Formula  Space group  Case  Method  Remark  Highest-frequency Γ mode without LO–TO splitting [cm^-1]  experiment
MnAuNiGe  F-43m  -  GGA-PBEsol  without LO-TO splitting  192  -
B2 MnPd  Pm-3m  -  GGA-PBEsol  not the ground state; without LO-TO splitting  210  -
Fe$_2$CoPd  P4/mmm  -  PET-OMat-S (machine-learned potential)  without LO-TO splitting  262  -
tantalum tetratelluride  P4/mcc  biaxially strained by -2.4% in the (001) plane  GGA-PBE  without LO-TO splitting  178  -
L10 NiFe  -  +3% (100) biaxial strain, out-of-plane dimension fixed  SevenNet-l3i5 (machine-learned potential)  without LO-TO splitting  179  -
Mg$_2$PCl  R3m  -  PET-OMat-S+D3(BJ) (machine-learned potential)  without LO-TO splitting  398  -
SiGe  R-3m  -1.5% (11-20) biaxial strain, out-of-plane dimension fixed  LDA  without LO-TO splitting  499  Si0.5Ge0.5 (diamond-type random alloy, Fd-3m): highest zone-centre phonon = 490 cm⁻¹ (film, 300 K, Raman scattering)
omega-Ta  P6/mmm  -  GGA-PBE  without LO-TO splitting  148  -
2H-tungsten disulfide  -  -2.25% [11-20] uniaxial strain  GFN1-xTB (tight binding)  doubtful: it relaxed to a cell whose proportions differ from the given one's by over 8%; without LO-TO splitting  455  WS2 (P63/mmc): highest zone-centre phonon = 438 cm⁻¹ (at 300 K, by infrared reflectance, on a pressed pellet)
lonsdaleite germanium  -  -  PET-OMat-S (machine-learned potential)  without LO-TO splitting  276  highest zone-centre phonon = 299 cm⁻¹ (4-layer polytype, powder, Raman)
CuPt-ordered In$_2$PAs  -  +1% [0001] uniaxial strain  GGA-PBEsol  without LO-TO splitting  297  -
NiAs2  C2/c  -  LDA  without LO-TO splitting  335  -
Cd3S2Te  P3m1  -2% biaxial strain in the (0001) plane  Stillinger-Weber (force field)  without LO-TO splitting  371  -
KBiZr$_2$O$_6$  P4/mmm  -  MACE-MPA-0 (machine-learned potential)  without LO-TO splitting  770  -
Sr2Hg4CdSn  R-3m  -  PET-OMAD-S (machine-learned potential)  without LO-TO splitting  125  -
B2 cobalt aluminide  -  under an applied pressure of 5 GPa  LDA  without LO-TO splitting  361  -